Simulation summary

Formula  Symmetry  System  Theory  Remark  Result  observed
Cu2ZnO4  I4_1/amd  -  DFT (r2SCAN)  -  relative energy vs. the I41/a polymorph -34.03 meV per atom  -
Lu2Cu2SrPbSe6  Amm2  -  MACE-MPA-0 (machine-learned potential)  -  average volume per atom 24.0 A^3/atom  -
In3Al3Sb4As2  P3m1  -  SCAN  doubtful: it includes the strain energy of another functional's geometry  enthalpy of formation -0.25 eV atom⁻¹  -
SrLi2O2  I4_1/amd  -  MACE-MPA-0 (machine-learned potential)  -  enthalpy of formation -2.10 eV atom⁻¹  -
ZrHfSe2Te2  P2/m  uniaxially strained by -1.5% along [100]  vdW-DF3-opt1  -  average volume per atom 27.0 A^3/atom  -
ScBiTe3  P-1  -  DFT (r2SCAN)  -  enthalpy of formation -0.83 eV atom⁻¹  -
NbW4Co5  P4/mmm  -  r2SCAN+rVV10  -  density of states within about 0.2 eV of the Fermi energy 1.214 states/eV per atom  -
BaCu2O2  I4_1/amd  uniaxially strained by +1% along [001]  rigid-ion Morse (force field)  doubtful: it relaxed to a cell whose proportions differ from the given one's by over 8%  strain energy 0.569 meV per atom; uniaxial stress (+ tensile, − compressive) 1.123 GPa  -
TiAu4  I4/m  -  hybrid DFT (HSE06)  -  average volume per atom 16.9 A^3/atom  -
C10H6Cl2AuI4N2  P-1  -  r2SCAN+D3(BJ)-ATM  doubtful: it includes the strain energy of another functional's geometry  enthalpy of formation -0.02 eV atom⁻¹  -
ordered In2Se0.5S0.5  Amm2  (001) in-plane biaxial strain of +1.5%  hybrid DFT (HSE06)  -  average volume per atom 26.6 A^3/atom  -
ScPd6Ge2  P-62m  -  DFT (r2SCAN)  -  enthalpy of formation -0.57 eV atom⁻¹  -
TaNb3W2Mo6  Immm  at 3 GPa  SevenNet-0 (machine-learned potential)  -  average volume per atom 16.5 A^3/atom  -
LaClAt2  R3m  -  HSE06+D3  -  calculated bandgap 2.86 eV  -
VSnO4  I4_1md  ↑↑↓↓  DFT (r2SCAN)  -  maximum atom-resolved spin moment 0.987 μ_B; relative energy (FM start = 0) 6.285 meV per V atom  -
ordered Cd0.75Hg0.25S  Pm-3m  -  DFT (PBEsol)  -  average volume per atom 19.8 A^3/atom  -
Ti4ZnCd  Pmmn  -  DFT (PBEsol)  without LO-TO splitting  highest optical phonon frequency at Γ 275 cm⁻¹  -
TiCrP8  C2  -  DFT-LDA  -  density of states within about 0.2 eV of the Fermi energy 0.480 states/eV per atom; spin polarization P close to the Fermi level -12.80 %; maximum atom-resolved spin moment 0.459 μ_B  -
ordered Ba0.25Ca0.75S  Cmmm  chemically ordered, P-1  PET-OMat-S (machine-learned potential)  -  average volume per atom 26.0 A^3/atom  -
VTa2NiSi4  Pmm2  pressurized to 3 GPa  hybrid DFT (HSE06)  -  average volume per atom 13.7 A^3/atom  -
Pb3Hg3S4Te2  P3m1  -  PBEsol+D3(BJ)  doubtful: it includes the strain energy of another functional's geometry  enthalpy of formation -0.20 eV atom⁻¹  -
27H-SiC  -  uniaxially strained by -0.5% along [11-20]  DFT (r2SCAN)  -  average volume per atom 10.3 A^3/atom  unstrained SiC (R3m): volume = 10.33 Å³/atom (diffraction)
trigonal Se  -  under +3% shear between [11-20] and [0001]  mBJ  -  hole effective mass (harmonic mean over directions) 0.564 mₑ; median photon energy hν for optical transitions 4.315 eV  unstrained Se (trigonal, P3121): hole mass = 1.4 m_e (density-of-states)
MnP-type ZrTe  Pnma  under +4.5% shear between [010] and [001]  PET-MAD-S 1.6 (machine-learned potential)  -  strain energy 5.974 meV per atom; shearing stress (τ) 1.705 GPa  -